First-principles data

WC gives BiAgAsI (P3m1) a theoretical smallest valence-to-conduction band gap at the same k-point of 0.547 eV.
DFT (r2SCAN) gives a neutral missing Si atom (site 2 of 2) in Si3GeO8 (C2) (periodic cell with 48 atoms) a theoretical widest band gap in the vicinity of the Fermi level of 3.332 eV and a theoretical energy gap between occupied and unoccupied states of 0.771 eV.
DFT (r2SCAN) gives a substitutional Ga impurity at the Pt site (next to 6 Cu and 6 Pt) in Ir-Pt-Cu compound IrPt2Cu3 (P3m1) (Ga doping level: 12.5%) a density of states N(E) averaged over approximately EF ± 0.4 eV of 0.640 states/eV per atom, a spin polarization near the Fermi level of -9.71 % and a highest spin magnetic moment among all atomic sites of 0.572 Bohr magnetons.
DFT (PBEsol) predicts that anti-CdCl2-type Cs2O (R-3m) has a theoretical Eg of 0.9 eV. When Cs2O (R-3m) is measured, the band gap is 1.65 eV (powder, 4.2 K, optical absorption).
DFT (PBEsol) predicts that the (100) surface of Pt-Pd compound Pt3Pd2 (C2/m) (8.0 Å slab) has a work function Φ of 5.3 eV.
PBE+D3(BJ) gives Sb2SSeTe (Pm) an average spacing between adjacent layers of 9.556 Å.
DFT (PBEsol) predicts that a neutral Si-on-Ir antisite in MgIr2Si (Fm-3m) (32-atom cell, from the pure elements) has an energy of formation of 2.4 eV.
DFT (PBEsol) predicts that a substitutional Sb impurity at the Si site in SiO2 (P6322) (Sb doping level: 25%) has a lattice constant a of 5.158 Å, a cell length c of 9.330 Å, an avg. dopant–NN distance (4 neighbors) of 1.989 Å and a lattice volume change on a per-atom basis of 12.76 %.